FeRh$_8$ in #139 | SevenNet-l3i5 (machine-learned potential) | volume: 13.9 A^3/atom
Nb$_7$Ru in #229, +4.5% [001] uniaxial strain | MACE-MPA-0 (machine-learned potential) | volume: 17.8 A^3/atom
HfLi$_4$Na$_4$O$_8$Ti in #2 | PBEsol | volume: 11.4 A^3/atom
alpha-F$_2$Kr, at 2 GPa | HSE06+D3 | volume: 17.3 A^3/atom
AuHf$_4$Pt$_3$ in #6 | HSE06 | volume: 19.0 A^3/atom
Ir$_8$Ru in #139, -1.5% [100] uniaxial strain | r2SCAN | volume: 14.1 A^3/atom
zinc-blende MgTe, +0.5% (110) biaxial strain | PET-MAD-S 1.6 (machine-learned potential) | volume: 33.9 A^3/atom; vs experiment: unstrained MgTe (P63mc): volume = 32.42 Å³/atom (diffraction)
Ca2Au6In in Fm-3m | r2SCAN | volume: 22.7 A^3/atom
NaO2I in C2/c | PBEsol | volume: 16.2 A^3/atom
CuNa$_2$S$_4$Sb in #38, -1.5% (001) biaxial strain | MACE-MPA-0 (machine-learned potential) (remark: doubtful: it relaxed to a cell whose proportions differ from the given one's by over 8%) | volume: 25.6 A^3/atom
Au$_5$Mn$_3$ in #123 | PET-OMat-S (machine-learned potential) | volume: 16.8 A^3/atom
Mo$_4$Nb$_2$Ti$_3$ in #164 | SevenNet-l3i5 (machine-learned potential) | volume: 16.7 A^3/atom